First-principles data

r2SCAN+rVV10 predicts that MnNi2Al4 in R-3m, no. 166 (remark: doubtful) has an energy of formation of -0.53 eV/atom.

AM05 gives AuCu2GaS4 in I-42m, no. 121 (+1% biaxial strain in the (001) plane) a density of states within about 0.2 eV of the Fermi level of 0.637 states/eV per atom.

PET-MAD-S 1.6 (machine-learned potential) gives Ti10Zn8InGa in I4/mmm, no. 139 a lowest optical phonon at the zone centre (negative if imaginary) of 61.56 cm⁻¹.

HSE06 hybrid DFT predicts that MnO in R-3m, no. 166 has a calculated band gap of 3.09 eV. In experiments on MnO (Fm-3m), the band gap is 3.6 eV.